In5Al2As5Bi2 (R3m) by PBEsol => B0 51 GPa
Ni2Cd3 (P-3m1) by PBEsol => density of states within about 0.2 eV of the Fermi energy 0.578 states/eV per atom, isotropic shear modulus μ (Hill approximation) 26.56 GPa, Young's modulus (Voigt–Reuss–Hill average) 73.32 GPa, single-crystal elastic constant C11 137.8 GPa, single-crystal elastic constant C12 98.53 GPa, single-crystal elastic constant C13 65.07 GPa
PbGe2Te3 (Cm), -1% biaxial strain in the (001) plane by HSE06 => theoretical smallest valence-to-conduction band gap at the same k-point 1.236 eV
BeRb3KP2 (R3m) by HSE06 (remark: doubtful: it includes the strain energy of another functional's geometry) => enthalpy of mixing ΔH_mix from the R-3m end members Rb4BeP2 and K4BeP2 5.844 meV atom⁻¹
Ga3N2As (P3m1), (10-10) biaxial strain, ε = +1% by HSEsol => density of states within about 0.4 eV of the Fermi energy 0.067 states/eV per atom, E_strain 2.414 meV atom⁻¹, direction-averaged in-plane stress σip (positive for tension) 2.661 GPa
WPtGe (P4/nmm) by HSE06 => theoretical bandgap energy 0.00 eV
NbCaBa2Se6 (C2/m) by r2SCAN => formation enthalpy -1.60 eV/atom
ScYAs2 (R-3m), at the lattice parameters of YScSb2 by r2SCAN => average nearest-neighbour interatomic distance 3.001 Å, average distance from the As site to its 6 nearest neighbors 3.027 Å
ordered ZnS0.2Se0.8 (R3m), (11-20) biaxial strain, ε = +1.2% by PBEsol => unit-cell parameter c 48.91 Å, crystal density 5.086 g/cm^3, average nearest-neighbour interatomic distance 2.409 Å, shortest bond length from S to its first coordination sphere 2.336 Å, longest S–neighbour distance in the first coordination sphere 2.399 Å, out-of-plane strain normal to (11-20) -0.875 %
Li2KF3 (Immm), (010) biaxial strain, ε = -0.8% by evGW0@PBEsol => theoretical bandgap energy 11.76 eV
Ag2Ba (P6/mmm) by rVV10 => theoretical bandgap energy 0.00 eV
Al5Pt (P-3m1) by r2SCAN => theoretical bandgap energy 0.00 eV
Ti2PdSb3 (P-4m2) by MACE-MPA-0 (machine-learned potential) => min. optical phonon freq. at Γ (imag. as negative) 24.52 cm⁻¹
Pb4AgNi (P4/mmm) by r2SCAN (remark: without LO-TO splitting) => highest-frequency Γ mode without LO–TO splitting 121 cm⁻¹
SnCo2La2Si (P4mm) by MACE-MPA-0 (machine-learned potential) => isotropic shear modulus μ (Hill approximation) 29.36 GPa, Young's modulus (Voigt–Reuss–Hill average) 75.28 GPa, single-crystal elastic constant C11 114.5 GPa, single-crystal elastic constant C12 36.63 GPa, single-crystal elastic constant C13 35.85 GPa, single-crystal elastic constant C33 79.85 GPa
ordered Pd2Ge0.5Si0.5 (P4mm) by PBEsol => cell volume per atom 14.7 A^3/atom
Ba2GaNbO6 (Fm-3m), +1.5% biaxial strain in the (111) plane by r2SCAN => E_strain 6.561 meV atom⁻¹, direction-averaged in-plane stress σip (positive for tension) 5.217 GPa
RbCsBr2F2 (I4mm), at 2 GPa by HSE06 => theoretical smallest valence-to-conduction band gap at the same k-point 3.930 eV
Mg2Ti3 (R-3m), (0001) biaxial strain, ε = -2.4% by EAM (force field) => min. optical phonon freq. at Γ (imag. as negative) 176.9 cm⁻¹
Cu4La (I4/mmm) by PBEsol => cell volume per atom 16.2 A^3/atom [experimental value: Cu4La (I-4m2): volume 16.92 Å³/atom (diffraction)]
CdAg2SnS4 (I-4) by r2SCAN => crystal density 4.848 g/cm^3, average nearest-neighbour interatomic distance 2.471 Å, cell parameter a 5.879 Å, unit-cell parameter c 11.40 Å, average distance from the Sn site to its 4 nearest neighbors 2.420 Å [experimental value: CdAg2SnS4 (orthorhombic, Cmc21): density 4.9521 g/cm³ (X-ray density)]
MgSnN2 (I-42d) by HSE06 => cell parameter a 4.821 Å, unit-cell parameter c 9.539 Å, crystal density 5.124 g/cm^3, average nearest-neighbour interatomic distance 2.072 Å
tetragonal SrHfO3 (I4/mcm), +3% biaxial strain in the (001) plane by DD-RSH-CAM => theoretical smallest valence-to-conduction band gap at the same k-point 6.880 eV [experimental value: SrHfO3 (Pnma): band gap 6.1 eV (film, spectroscopic ellipsometry)]
MnZr3O (Pm-3m), -3% uniaxial deformation along [110], cell otherwise fixed by PBEsol => min. optical phonon freq. at Γ (imag. as negative) 132.0 cm⁻¹